Computed values

PET-OMat-S (machine-learned potential) predicts that TiZrSe$_{4}$ (P-4m2, tetragonal) has an atomic volume of 23.2 Å3/atom. In the lab, TiZrSe4 (P2/m) shows a volume of 23.13 Å³/atom (diffraction).
HSE06@PBE gives In2Ga3AlN6 (Cm) (-1.5% biaxial strain in the (001) plane) a computed direct gap E$_{g}$,dir of 2.170 eV.
SevenNet-l3i5 (machine-learned potential) gives V$_{2}$Ni (Fm-3m, cubic) a minimum optical phonon frequency ω$_{min}$ at the Γ point (imaginary modes negative) of 102.3 cm^-1.
DFT-PBEsol gives Mg$_{5}$Cd$_{3}$S$_{8}$ (P3m1, trigonal) a formation enthalpy of -1.11 eV/atom.
SevenNet-l3i5 (machine-learned potential) gives AlGaLi$_{2}$O$_{4}$ (C2/m, monoclinic) a bulk modulus K of 135 GPa.
DFT-PBEsol predicts that In$_{4}$Ni$_{4}$Eu$_{3}$ (I-43m, cubic) has a length of lattice vector a of 7.730 Å, a ρ of 8.268 g/cc and a mean nearest-neighbour distance of 2.658 Å.
DFT-r2SCAN predicts that MgS (P63mc) (+2% biaxial strain in the (0001) plane) has a directional harmonic mean hole mass ⟨1/m$_{h}$*⟩⁻¹ of 0.712 m_0, an energy relative to the unstrained structure of 6.042 meV atom⁻¹ and a mean biaxial stress (tension positive) of 2.096 GPa.
DFT-PBEsol gives In4ISe2S (Cm) a computed band gap E$_{g}$ of 0.00 eV.
DFT-PBEsol predicts that FeMgO$_{2}$ (R-3m, rhombohedral) ((0001) in-plane biaxial strain of -0.8%) has a net spin moment of 1.00 Bohr magnetons per atom.
DFT-PBEsol predicts that AlYO$_{3}$ (R-3c, rhombohedral) has a formation enthalpy of -3.41 eV/atom. In the lab, AlYO3 (perovskite, Pnma) shows a formation enthalpy of -1813.4 kJ/mol (298 K).
optB88-vdW gives InC (Fm-3m, cubic) (remark: without LO-TO splitting) an ω$_{max}$(Γ) of 323 cm^-1.
DFT-PBE predicts that AlScLa$_{2}$O$_{6}$ (P4/mmm, tetragonal) (remark: doubtful: it includes the strain energy of another functional's geometry) has a formation enthalpy of -3.38 eV/atom.
PBE0@PBE predicts that Al$_{3}$In$_{5}$P$_{7}$As (Cm, monoclinic) ((001) in-plane biaxial strain of -3%) has a computed band gap E$_{g}$ of 2.65 eV.
DFT-PBEsol gives GeSi$_{5}$ (C2/m, monoclinic) a minimum first-shell coordination distance d$_{min}$ of Ge of 2.393 Å and a longest Ge–X distance (X = first-shell neighbor) of 2.445 Å.
DFT-PBEsol predicts that NbRuO$_{4}$ (Cmmm, orthorhombic) (-1.2% uniaxial deformation along [010]) has an atomic volume of 11.0 Å3/atom.
DFT-PBEsol predicts that FeSi-type RuSi (P2$_{1}$3, cubic) (remark: doubtful: the gap is so narrow that the bands may be inverted) has a conduction-band effective mass of 0.93 m_0.
DFT-PBE gives MoHfN$_{2}$ (P-6m2, hexagonal) a formation enthalpy of -0.92 eV/atom.
DFT-PBEsol gives Sr2HfPbO6 (Fm-3m) (remark: without LO-TO splitting) an ω$_{max}$(Γ) of 812 cm^-1.
rev-vdW-DF2 gives Pt$_{3}$TaSSe$_{7}$ (P3m1, trigonal) a computed band gap E$_{g}$ of 0.00 eV.
HSEsol predicts that InCu7O4 (P2/m) has a computed band gap E$_{g}$ of 0.85 eV.
PET-OMat-S (machine-learned potential) predicts that Mg2HfSiO6 (R3) has an atomic volume of 10.3 Å3/atom.
DFT-r2SCAN predicts that Nb$_{2}$TaK$_{3}$O$_{9}$ (Amm2, orthorhombic) has a computed direct gap E$_{g}$,dir of 2.818 eV.
DFT-PBEsol predicts that AuLiO (Fddd, orthorhombic) has a conduction-band effective mass of 1.26 m_0.
DFT-PBEsol predicts that ZrHf$_{7}$N$_{8}$ (P-6m2, hexagonal) ((10-10) in-plane biaxial strain of -2%) has a lattice parameter c of 21.12 Å, a ρ of 13.63 g/cc, a mean nearest-neighbour distance of 2.215 Å, a minimum first-shell coordination distance d$_{min}$ of N of 2.209 Å, a longest N–X distance (X = first-shell neighbor) of 2.268 Å and a strain perpendicular to the (10-10) plane of 1.098 %.